Simulation summary

crystal & symmetry & case & theory & remark & result & experiment \\
\hline
WTiC2 & R-3m & - & DFT (PBEsol) & - & density of states within about 0.2 eV of the Fermi level 0.307 states/eV per atom; mean Fermi velocity 6.109 10⁵ m/s; Drude plasma energy (mean over directions) 5.687 eV; Drude plasma energy (in the basal plane) 6.005 eV; Drude plasma energy (along c) 4.991 eV; resistivity times mean free path, ρλ (mean over directions) 9.934 10⁻¹⁶ Ω m² & - \\
CaCo$_2$SiSn & I4mm, #107 & - & BEEF-vdW & - & volume 17.7 Å³/atom & - \\
ZrMgTeO$_6$ & P312, #149 & +1% isotropic strain within the (11-20) plane & DD-RSH-CAM & - & calculated band gap 5.98 eV & - \\
NbCu & P63/mmc & - & HSE06 hybrid DFT & - & calculated band gap 0.00 eV & - \\
PbCa$_3$Se$_4$ & Pmmm, #47 & - & HSE06 hybrid DFT & - & formation energy -1.80 eV/atom & - \\
Zn$_2$SeTe & P-4m2, #115 & +1.5% strain along the [001] axis, no transverse cell relaxation & r2SCAN+D3(BJ) & - & energy relative to the unstrained cell 1.481 meV/atom; uniaxial stress, positive in tension 1.164 GPa & - \\
Ga$_3$MgCa$_2$ & R-3m, #166 & with the lattice vectors of Ca$_2$MgAl$_3$ & HSE06 hybrid DFT & - & density of states within about 0.2 eV of the Fermi level 0.430 states/eV per atom & - \\
ZrTl$_2$Cl$_4$I$_2$ & C2/m, #12 & - & r2SCAN meta-GGA & - & density 4.939 g/cm³; mean distance to the nearest neighbour 2.755 Å; lattice constant a 13.43 Å; lattice constant b 7.218 Å; β of the conventional cell 122.9 °; mean distance from I to its nearest neighbour 2.903 Å & - \\
TiZr$_2$Mg$_3$N$_6$ & C2/m, #12 & - & DFT (PBEsol) & - & volume 10.8 Å³/atom & - \\
Zn$_2$PtSr & R3m, #160 & - & TM & - & density of states within about 0.2 eV of the Fermi level 0.500 states/eV per atom; mean Fermi velocity 5.965 10⁵ m/s & - \\
PtSBr$_2$ & P2$_1$/m, #11 & - & r2SCAN+rVV10 & - & mean distance from the S site to its 4 nearest neighbours 2.471 Å & - \\
AlInN$_2$ & P-4m2, #115 & at 1.5 GPa & PBEsol+D3 & - & volume 12.7 Å³/atom & - \\
La4Pd3O8 & I4/mmm & +1.6% biaxial strain in the (001) plane, other dimensions held & MACE-MPA-0 (machine-learned potential) & without LO-TO splitting & highest zone-center phonon 493 cm-1 & - \\
Zr$_2$HfSc$_3$P$_6$ & C2/m, #12 & - & HSE06 hybrid DFT & - & volume 18.3 Å³/atom & - \\
Ni$_5$Pt & P2/m, #10 & - & EAM (force field) & - & volume 11.2 Å³/atom & - \\
TlHSe & Pm, #6 & with the lattice vectors of CsHSe & HSE06 hybrid DFT & - & calculated smallest direct gap 2.258 eV & - \\
Rb2MnF4 & I4/mmm & - & MACE-MPA-0 (machine-learned potential) & not the ground state & volume 19.1 Å³/atom & - \\
palladium(II) selenide (PdSe) & P4$_2$/mmc, #131 & at 6 GPa & vdW-DF3-opt1 & - & density of states within about 0.2 eV of the Fermi level 0.311 states/eV per atom; mean Fermi velocity 3.034 10⁵ m/s & - \\
Ag$_3$Pd & I4/mmm, #139 & - & DFT-LDA & doubtful & mean Fermi velocity 10.41 10⁵ m/s & - \\
NiCa$_2$N$_2$ & I4/mmm, #139 & - & r2SCAN meta-GGA & - & formation energy -0.85 eV/atom & - \\
defect chalcopyrite ZnGa2S4 & I-4 & - & HSE06 hybrid DFT & - & calculated smallest direct gap 3.589 eV & - \\
Pt$_3$Zr$_3$Ge$_2$C & I-4m2, #119 & - & r2SCAN meta-GGA & - & volume 18.6 Å³/atom & - \\
Ni$_2$SeO & Fmmm, #69 & - & HSE06 hybrid DFT & doubtful & calculated band gap 1.41 eV & - \\
Cd$_2$Hg$_2$BeS$_5$ & Imm2, #44 & - & DFT (PBEsol) & - & bulk modulus 66 GPa & - \\
Ca2MgZn3 & R-3m & - & PET-MAD-S 1.6 (machine-learned potential) & - & bulk modulus 41 GPa & - \\
CoZn$_2$MnSe$_4$ & P-42m, #111 & - & r2SCAN meta-GGA & doubtful: the cells may be in different spin or electronic states, so their differences needn't come from the stated change & formation energy -0.60 eV/atom & - \\
Pb$_3$SnMo$_2$ & Fmm2, #42 & - & HSE06 hybrid DFT & - & volume 21.8 Å³/atom & - \\
YKS$_2$ & R3m, #160 & - & r2SCANh & - & calculated band gap 3.50 eV & YKS2 (R-3m): optical gap 4.01 eV (at room temperature, from photoluminescence excitation spectra, on an Eu-doped single crystal) \\
Cu5In & P-62m & - & DFT (PBEsol) & - & calculated band gap 0.00 eV & - \\
CuAg$_2$Ca$_3$ & Cmmm, #65 & - & DFT-LDA & - & density of states within about 0.2 eV of the Fermi level 0.716 states/eV per atom & - \\
L10 manganese aluminum & - & -0.5% [100] uniaxial strain & HISS & - & calculated band gap 0.00 eV & - \\
CdNaKO$_2$ & C2/m, #12 & - & rev-vdW-DF2 & - & calculated band gap 1.09 eV & - \\